First-principles data

LDA run on K2CN2 (space group C2/m) finished: calculated electronic band gap = 3.2 eV
B3LYP run on KLuO₂ (space group R3̄m, rhombohedral) finished: calculated electronic band gap = 5.6 eV
WC run on MgYAlSi₂ (space group P3m1, trigonal) finished: calculated electronic band gap = 0.0 eV
LDA run on MgZn₄SSe₄ (space group R3m, rhombohedral), at 3 GPa finished: calculated electronic band gap = 1.7 eV
r2SCAN run on PdPtSb₂ (space group P3̄m1, trigonal) finished: calculated electronic band gap = 0.0 eV
HSE06 run on Th₂NAsO (space group P3m1, trigonal), (0001)-plane biaxial strain: +1.5% finished: calculated electronic band gap = 1.6 eV
HSE06 run on Ge3C (space group P3m1), -2.4% biaxial strain in the (10-10) plane finished: calculated electronic band gap = 0.0 eV
r2SCAN run on Mg2CdZnO4 (space group R-3m), at 15 GPa finished: calculated electronic band gap = 2.8 eV
LAK run on GaAl4As4Sb (space group I-4m2) finished: calculated electronic band gap = 1.5 eV
r2SCAN run on AgICl6 (space group Fm-3m) finished: calculated electronic band gap = 0.3 eV
HSE06 run on α-BiFeO₃, (101̄0)-plane biaxial strain: +2% finished: calculated electronic band gap = 3.6 eV
HSE06 run on beta′-MoO₃, shear strain of +6.75% between the [010] and [001] directions finished: calculated electronic band gap = 2.9 eV; vs measured: unstrained MoO3 (orthorhombic, Pnma): band gap 3.03 eV (powder, UV-vis diffuse reflectance)